Computed values

AlIr2Si (space group Fm-3m), no spin
functional: r²SCAN
cell volume per atom: 13.3 Å³ per atom

CaSc2Se4 (space group R-3m)
functional: HSE06+D3
cell volume per atom: 23.4 Å³ per atom

PbGaF7 (space group Imma)
functional: r²SCAN
cell volume per atom: 15.8 Å³ per atom

TaSn2O4Cl (space group P4/mmm)
functional: r²SCAN
cell volume per atom: 14.8 Å³ per atom

sulvanite-type Cu3TaSe4 (space group P-43m)
functional: r²SCAN
cell volume per atom: 22.7 Å³ per atom

RhNb (space group P4/mmm)
functional: r²SCAN
cell volume per atom: 15.6 Å³ per atom
observed: volume 15.38 Å³/atom (diffraction)

Sn4Ir4Cs3 (space group I-43m)
functional: r2SCAN+rVV10
cell volume per atom: 26.1 Å³ per atom

Sn4Au5Cs (space group P-3m1)
functional: GGA-PBE
cell volume per atom: 27.5 Å³ per atom

Cs2MgBeCl6 (space group P-3m1)
functional: r²SCAN
cell volume per atom: 26.9 Å³ per atom

MgB2H2F6 (space group P1)
functional: r²SCAN
cell volume per atom: 11.6 Å³ per atom

PbMgY (space group I4/mmm)
functional: GGA-PBE
cell volume per atom: 26.7 Å³ per atom

cubic perovskite ZrSrO3
functional: r2SCAN+rVV10
cell volume per atom: 14.2 Å³ per atom
observed: ZrSrO3 (Pnma): volume 13.79 Å³/atom (diffraction)

GaZn2LiO4 (space group Pmn21)
functional: r²SCAN
cell volume per atom: 11.3 Å³ per atom

LaNaO2 (space group R-3m)
functional: r²SCAN
cell volume per atom: 16.0 Å³ per atom

SnGeO3 (space group P212121)
functional: HSE06+D3
cell volume per atom: 16.7 Å³ per atom

LaNiGe2 (space group Cmcm)
functional: r²SCAN
cell volume per atom: 19.3 Å³ per atom

ZnTh2Sb2N2 (space group P-4m2)
functional: r²SCAN
cell volume per atom: 23.4 Å³ per atom

BiLiO3 (space group R-3)
functional: r²SCAN
cell volume per atom: 12.4 Å³ per atom

Ti4Ge2N3 (space group P63/mmc)
functional: r²SCAN
cell volume per atom: 11.9 Å³ per atom

Al3BC (space group P63/mmc)
functional: r2SCAN+rVV10
cell volume per atom: 12.0 Å³ per atom

Sr3P6O6N8 (space group P-3)
functional: r²SCAN
cell volume per atom: 12.1 Å³ per atom
observed: volume 12.08 Å³/atom (293 K, diffraction)

CrVO4-type VInO4
functional: r2SCAN+rVV10
cell volume per atom: 13.3 Å³ per atom
observed: volume 13.53 Å³/atom (diffraction)

TbNa3Cl6 (space group P-3c1)
functional: r2SCAN+rVV10
cell volume per atom: 25.3 Å³ per atom

CuNiH (space group P4/mmm)
functional: r2SCAN+rVV10
cell volume per atom: 7.9 Å³ per atom

YLiRb2Cl6 (space group I4/m)
functional: r2SCAN+rVV10
cell volume per atom: 26.9 Å³ per atom

Li5AlO4 (space group Ccc2)
functional: r²SCAN
cell volume per atom: 9.2 Å³ per atom
observed: Li5AlO4 (Pmmn): volume 9.36 Å³/atom (diffraction)

Nb2O4BrCl (space group P-1)
functional: r2SCAN+rVV10
cell volume per atom: 16.7 Å³ per atom

VMgLaO5 (space group P21/c)
functional: r²SCAN
cell volume per atom: 14.2 Å³ per atom

AlPtRh3Mg4 (space group I4mm)
functional: r²SCAN
cell volume per atom: 15.2 Å³ per atom

BiBaO2I (space group Cmcm)
functional: r²SCAN
cell volume per atom: 25.6 Å³ per atom
observed: volume 24.69 Å³/atom (diffraction)

PbCdSb2P12 (space group Pnma)
functional: r²SCAN
cell volume per atom: 24.4 Å³ per atom

ErLaCl6 (space group P-3)
functional: r2SCAN+rVV10
cell volume per atom: 24.6 Å³ per atom